- HgF2 [Pnma]: PET-MAD-S 1.6+D3(BJ) (machine-learned potential) volume per atom 12.8 Å³/atom [measured: HgF2 (Fm-3m): volume 14.17 Å³/atom (diffraction)]
- Bi$_{2}$SnGa [Fm$\bar{3}$m, #225]: HSE06 volume per atom 27.5 Å³/atom
- SnIrHf [P$\bar{6}$2m, #189]: PET-OMat-S (machine-learned potential) volume per atom 19.3 Å³/atom
- CaIrO3-type MgSiO$_{3}$, -1.2% uniaxial strain parallel to [100]: HSE06 volume per atom 8.0 Å³/atom [measured: unstrained MgSiO3 (Pbca): volume 10.39 Å³/atom (diffraction)]
- Ga$_{2}$MnPO$_{8}$ [Cmmm, #65]: PET-OMat-S (machine-learned potential) volume per atom 9.6 Å³/atom
- WNb$_{2}$TaSe$_{8}$ [Pmm2, #25]: HSE06+D3(BJ) volume per atom 20.1 Å³/atom
- B$_{4}$SbAs$_{3}$ [P$\bar{4}$3m, #215]: r²SCAN+D4 volume per atom 14.6 Å³/atom
- HoSe [I4/mmm, #139]: GAM volume per atom 28.5 Å³/atom [measured: HoSe (Fm-3m): volume 22.91 Å³/atom (diffraction)]
- RhPt$_{6}$Co$_{4}$Fe [Pmm2, #25]: PBEsol volume per atom 13.3 Å³/atom
- LaFe7O12 [Im-3]: PBEsol volume per atom 9.2 Å³/atom
- CsCN [Cc], at 0.5 GPa: rev-vdW-DF2 volume per atom 30.3 Å³/atom
- TaGaSrO$_{5}$ [C2/c, #15], +1.5% uniaxial strain parallel to [010]: PET-OMat-S (machine-learned potential) volume per atom 14.2 Å³/atom
- Al$_{4}$Ni$_{2}$RuPt [Amm2, #38]: PBEsol volume per atom 12.8 Å³/atom
- PdSrBr$_{6}$ [R$\bar{3}$, #148], +1% uniaxial strain parallel to [1$\bar{1}$00]: PET-OMAD-S (machine-learned potential) volume per atom 29.4 Å³/atom
- CaNb2S6 [C2/m]: PET-OMat-S (machine-learned potential) volume per atom 25.0 Å³/atom
- MgLi$_{2}$SiS$_{4}$ [I$\bar{4}$, #82], (001) plane strained biaxially by -1%: HSE06 volume per atom 20.1 Å³/atom
- Ti4N3SO [Cm]: r2SCAN volume per atom 11.8 Å³/atom
- Au$_{3}$Sb [Pm$\bar{3}$m, #221]: PBEsol volume per atom 18.8 Å³/atom
- ordered In0.5Ga0.25Al0.25N [Amm2], uniaxial strain ∥ [100]: -1%: PBEsol volume per atom 13.0 Å³/atom
- TaPtCoZn [F-43m]: PET-OMat-S (machine-learned potential) (remark: not the ground state) volume per atom 14.7 Å³/atom
- WRuCu [I4mm]: vdW-DF-cx volume per atom 13.7 Å³/atom
- NiAs-type BaO [P6$_{3}$/mmc, #194], (10$\bar{1}$0) plane strained biaxially by -2%: r²SCAN+D4 volume per atom 19.9 Å³/atom
- ZnMgSSe [R3m, #160], (10$\bar{1}$0) plane strained biaxially by +2%: CHGNet 0.3.0+D3(BJ) (machine-learned potential) volume per atom 22.9 Å³/atom
- InGa3Sb2As2 [P3m1], +1.2% uniaxial strain along [1-100]: PBEsol volume per atom 27.2 Å³/atom
- Mo$_{2}$TaN$_{3}$ [R32, #155]: HSE06 volume per atom 10.1 Å³/atom
- Ni$_{2}$ZnLu$_{2}$ [Immm, #71]: MACE-MPA-0 (machine-learned potential) volume per atom 17.5 Å³/atom
- Ga$_{2}$PdIr$_{2}$MnTi$_{2}$ [P$\bar{4}$m2, #115]: r2SCAN volume per atom 14.0 Å³/atom
- ordered Sc$_{0.625}$Ga$_{0.375}$N [C222, #21]: r2SCAN volume per atom 10.8 Å³/atom
- MoTiSe3Te [Cm]: r²SCAN+rVV10 volume per atom 22.5 Å³/atom
- V$_{2}$GeO$_{6}$ [C2/m, #12], ferromagnetic (010) sheets with alternating magnetization: r2SCAN volume per atom 10.2 Å³/atom
- BiCaSe$_{2}$Br [C2/m, #12]: r2SCAN volume per atom 30.7 Å³/atom
- Mo$_{3}$Si$_{4}$C$_{7}$ [R3m, #160], at 5 GPa: r2SCAN volume per atom 11.1 Å³/atom